Computed values

DFT (r2SCAN) run on Ge6Si5C3 (Cm), -1% uniaxial strain along [001] finished: volume = 16.6 Å³/atom
DFT (r2SCAN) run on BaRh2P2 (I4/mmm) finished: volume = 19.8 Å³/atom
DFT (PBEsol) run on IrY4Te3 (Cmmm, No. 65), Cmmm order finished: volume = 27.4 Å³/atom
r2SCAN+D3(BJ) run on WTaSSe3 (P-3m1, No. 164), at 6 GPa finished: volume = 18.8 Å³/atom
DFT (PBEsol) run on Fe6CSi2 (P-62m, No. 189), spins ferromagnetic finished: volume = 10.2 Å³/atom
DFT (PBEsol) run on Zn3STe2 (P3m1), +1% uniaxial strain along [1-100] finished: volume = 25.1 Å³/atom
PET-OMAD-S+D3(BJ) (machine-learned potential) run on C7H8S (P2_1, No. 4), +3.6% biaxial strain in the (010) plane (remark: doubtful: it relaxed to a cell whose proportions differ from the given one's by over 8%) finished: volume = 9.9 Å³/atom
DFT (r2SCAN) run on Ta2Sc4O11 (P-1, No. 2) finished: volume = 11.2 Å³/atom
DFT (PBEsol) run on V2HfN2 (Immm, No. 71) finished: volume = 11.3 Å³/atom
DFT (PBEsol) run on Be3Hg3SeTe5 (P3m1) finished: volume = 27.1 Å³/atom
MACE-MPA-0 (machine-learned potential) run on SmKSe2 (R-3m, No. 166) finished: volume = 31.1 Å³/atom
HISS run on CV2 (P-3m1, No. 164) finished: volume = 10.3 Å³/atom; vs observed: CV2 (Pbcn): volume 10.99 Å³/atom (diffraction)
HSE06+D3 run on C28H10F8Te4 (P2_1/c, No. 14) finished: volume = 12.9 Å³/atom
hybrid DFT (HSE06) run on VCrRbCl6 (P-31c, No. 163), +1% biaxial strain in the (0001) plane finished: volume = 28.9 Å³/atom
r2SCAN+rVV10 run on NiSbSe4 (C2/m, No. 12), at 1 GPa finished: volume = 21.8 Å³/atom
r2SCAN-L run on Pt3LuGe (P4mm, No. 99) finished: volume = 19.0 Å³/atom